InGaS2 (No. 164) by HSE06@PBE -> theoretical min. direct gap 1.792 eV
Zn2TeSe (No. 156) by GLLB-SC -> theoretical min. direct gap 1.094 eV; vs experimental value: ZnSe0.5Te0.5 (alloy, F-43m): band gap 2.12 eV
BiSbIBr5, ultrathin sheet, in-plane ε_xx = ε_yy = +0.75% by HSE06@PBE -> theoretical min. direct gap 3.268 eV
WSSe (No. 164), uniaxially strained by +1.5% along [11-20], zero transverse strain by optB88-vdW -> theoretical min. direct gap 1.537 eV; vs experimental value: WSSe (alloy, P63/mmc): optical gap 1.77 eV (1 layer, micro-photoluminescence peak)